DFT results

We ran r2SCAN+rVV10 on Rb8Ce2GdTaS12 [C2] (remark: the magnetic order is undecided) and found that its maximum local moment m_max is 6.98 μ_B, its magnetization is 0.12 T and its energy gain of the FM state over the most stable alternative spin configuration is 0.0 meV per magnetic atom.
When ThCo [R-3m] is calculated with r2SCAN+rVV10, the maximum local moment m_max is 0.44 μ_B, the magnetization is 0.00 T, the spin polarization ratio at the Fermi energy (absolute value) is 0.00 % and the energy gain of the FM state over the most stable alternative spin configuration is -6 meV per magnetic atom.
We ran r²SCAN on MnFeOsIr [P21/m, No. 11] and found that its maximum local moment m_max is 3.35 μ_B, its magnetization is 0.01 T and its spin polarization ratio at the Fermi energy (absolute value) is 5 %.
We ran HSE06 on NaLi3CaGd4Mg3Si4O16F8 [C2, No. 5] (remark: the magnetic order is undecided) and found that its maximum local moment m_max is 6.88 μ_B, its magnetization is 0.00 T and its energy gain of the FM state over the most stable alternative spin configuration is 0.0 meV per magnetic atom.
When NiMnGe2O6 [R-3, No. 148] is calculated with r2SCAN+U, the maximum local moment m_max is 4.15 μ_B, the magnetization is 0.00 T and the energy gain of the FM state over the most stable alternative spin configuration is -24 meV per magnetic atom.
When CaFe4(AsO4)2(SO4)4 [Fddd, No. 70] is calculated with r2SCAN+rVV10, the maximum local moment m_max is 3.90 μ_B, the magnetization is 0.00 T and the energy gain of the FM state over the most stable alternative spin configuration is -20 meV per magnetic atom.
We ran r²SCAN on Fe4CoSiB2 [I4/mcm, No. 140] and found that its maximum local moment m_max is 2.27 μ_B, its magnetization is 1.52 T, its spin polarization ratio at the Fermi energy (absolute value) is 54 % and its energy gain of the FM state over the most stable alternative spin configuration is 17 meV per magnetic atom. Experimentally, Fe4CoSiB2 (alloy, tetragonal Cr5B3 type, I4/mcm) has a saturation moment per atom of 0.905 μB (5 K, SQUID magnetometry).
When NiPt [P4/mmm, No. 123] is calculated with r²SCAN (remark: the magnetic order is undecided), the maximum local moment m_max is 1.04 μ_B, the magnetization is 0.55 T, the spin polarization ratio at the Fermi energy (absolute value) is 65 % and the energy gain of the FM state over the most stable alternative spin configuration is 4 meV per magnetic atom. Measurements on Ni0.5Pt0.5 (alloy, Fm-3m) find an ordered moment of 0.28 μB (for Ni, magnetic diffuse neutron scattering) and a saturation moment per atom of 0.22 μB (average moment per atom).
When TiV5W3Ag [Cmme, No. 67] is calculated with r²SCAN (remark: the magnetic order is undecided), the maximum local moment m_max is 0.26 μ_B, the magnetization is 0.00 T, the spin polarization ratio at the Fermi energy (absolute value) is 0.00 % and the energy gain of the FM state over the most stable alternative spin configuration is -1 meV per magnetic atom.
We ran r2SCAN+U on CuV2O6 [C2/c] and found that its maximum local moment m_max is 0.67 μ_B, its magnetization is 0.00 T and its energy gain of the FM state over the most stable alternative spin configuration is -1 meV per magnetic atom. Experiment gives CuV2O6 (P-1) an ordered moment of 0.72 μB (for Cu, assuming one of two possible magnetic structures, extrapolated to 0 K, by neutron diffraction, on a powder).
We ran r²SCAN on GaTa4Te8 [R3m, No. 160] (remark: the magnetic order is undecided) and found that its maximum local moment m_max is 0.27 μ_B and its magnetization is 0.03 T.
When FeCoB8 [P2/m, No. 10] is calculated with r²SCAN, the maximum local moment m_max is 0.80 μ_B, the magnetization is 0.25 T, the spin polarization ratio at the Fermi energy (absolute value) is 53 % and the energy gain of the FM state over the most stable alternative spin configuration is 45.8 meV per magnetic atom.
When Mn3Ir5 [Cmmm, No. 65] is calculated with r²SCAN, the maximum local moment m_max is 3.52 μ_B, the magnetization is 0.22 T, the spin polarization ratio at the Fermi energy (absolute value) is 49 % and the energy gain of the FM state over the most stable alternative spin configuration is -201 meV per magnetic atom.
When LaO [P3m1] is calculated with r2SCAN+rVV10 (remark: the magnetic order is undecided), the maximum local moment m_max is 0.06 μ_B, the magnetization is 0.02 T and the spin polarization ratio at the Fermi energy (absolute value) is 76 %.
When SrCa3Mn8O16 [P21/m] is calculated with r2SCAN+U, the maximum local moment m_max is 3.30 μ_B, the magnetization is 0.00 T and the energy gain of the FM state over the most stable alternative spin configuration is -34 meV per magnetic atom.
When CoNi6Ge [Fm-3m, No. 225] is calculated with r²SCAN, the maximum local moment m_max is 2.13 μ_B, the magnetization is 0.67 T, the spin polarization ratio at the Fermi energy (absolute value) is 66 % and the energy gain of the FM state over the most stable alternative spin configuration is 26 meV per magnetic atom.
When ScCo8Ru8InAl14 [P-4m2, No. 115] is calculated with r²SCAN, the maximum local moment m_max is 0.95 μ_B, the magnetization is 0.00 T, the spin polarization ratio at the Fermi energy (absolute value) is 0.00 % and the energy gain of the FM state over the most stable alternative spin configuration is -19 meV per magnetic atom.
When Ni2Pt7 [P-31m, No. 162] is calculated with r²SCAN, the maximum local moment m_max is 1.25 μ_B, the magnetization is 0.00 T, the spin polarization ratio at the Fermi energy (absolute value) is 0.00 % and the energy gain of the FM state over the most stable alternative spin configuration is -21 meV per magnetic atom.
We ran r²SCAN on TbMoSi [Pmmn] (remark: 4f moments left out; the magnetic order is undecided) and found that its maximum local moment m_max is 0.12 μ_B, its magnetization is 0.00 T, its spin polarization ratio at the Fermi energy (absolute value) is 0.00 % and its energy gain of the FM state over the most stable alternative spin configuration is -2.9 meV per magnetic atom.
When Mn2Si [P63/mmc, No. 194] is calculated with r²SCAN, the maximum local moment m_max is 3.23 μ_B, the magnetization is 1.86 T, the spin polarization ratio at the Fermi energy (absolute value) is 34 % and the energy gain of the FM state over the most stable alternative spin configuration is 35.9 meV per magnetic atom.
When NiNbF8 [P-1, No. 2] is calculated with r2SCAN+rVV10 (remark: the magnetic order is undecided), the maximum local moment m_max is 1.61 μ_B, the magnetization is 0.09 T and the energy gain of the FM state over the most stable alternative spin configuration is 0.0 meV per magnetic atom.
When RbSr7Cu4(AsO4)7(SO4) [Pm, No. 6] is calculated with r2SCAN+U, the maximum local moment m_max is 0.70 μ_B, the magnetization is 0.00 T and the energy gain of the FM state over the most stable alternative spin configuration is -10.2 meV per magnetic atom.
We ran r2SCAN+rVV10 on Sr5NiBi2 [Pbam] and found that its maximum local moment m_max is 0.20 μ_B, its magnetization is 0.00 T, its spin polarization ratio at the Fermi energy (absolute value) is 0.00 % and its energy gain of the FM state over the most stable alternative spin configuration is -13 meV per magnetic atom.
When Sr3N8 [P4/mmm, No. 123] is calculated with r2SCAN+rVV10, the maximum local moment m_max is 0.28 μ_B and the magnetization is 0.00 T.
When MnIn31As31Se [Cm, No. 8] is calculated with r2SCAN+rVV10, the maximum local moment m_max is 4.16 μ_B, the magnetization is 0.00 T and the energy gain of the FM state over the most stable alternative spin configuration is -2 meV per magnetic atom.
When TiAu2 [I4/mmm] is calculated with r²SCAN, the maximum local moment m_max is 0.66 μ_B, the magnetization is 0.00 T, the spin polarization ratio at the Fermi energy (absolute value) is 0.00 % and the energy gain of the FM state over the most stable alternative spin configuration is -19 meV per magnetic atom.
We ran r2SCAN+rVV10 on Mn2GeTe4 [Pnma, No. 62] and found that its maximum local moment m_max is 4.37 μ_B, its magnetization is 0.00 T, its spin polarization ratio at the Fermi energy (absolute value) is 30 % and its energy gain of the FM state over the most stable alternative spin configuration is -61 meV per magnetic atom.
We ran r²SCAN on Sc3Mn18Sn19 [P6/mmm] (remark: the magnetic order is undecided) and found that its maximum local moment m_max is 3.95 μ_B, its magnetization is 0.00 T, its spin polarization ratio at the Fermi energy (absolute value) is 0.00 % and its energy gain of the FM state over the most stable alternative spin configuration is -1 meV per magnetic atom.
We ran HSE06 on RuTaO5 [Cc, No. 9] and found that its maximum local moment m_max is 1.29 μ_B and its magnetization is 0.00 T.
We ran r²SCAN on VFe7Co4 [Immm, No. 71] and found that its maximum local moment m_max is 3.02 μ_B, its magnetization is 2.07 T and its spin polarization ratio at the Fermi energy (absolute value) is 31 %.
We ran r²SCAN on LiMg3Zr4N8 [P-4m2, No. 115] and found that its maximum local moment m_max is 0.23 μ_B, its magnetization is 0.05 T, its spin polarization ratio at the Fermi energy (absolute value) is 55 % and its energy gain of the FM state over the most stable alternative spin configuration is 6 meV per magnetic atom.
We ran r²SCAN on YCo4B [P6/mmm, No. 191] (remark: the magnetic order is undecided) and found that its maximum local moment m_max is 1.92 μ_B, its magnetization is 0.71 T and its spin polarization ratio at the Fermi energy (absolute value) is 24 %. Experiment gives YCo4B (P6/mmm) an ordered moment of 0.6 μB (powder, for Co, neutron diffraction) and a saturation moment per atom of 0.442 μB (CeCo4B type, 4.2 K).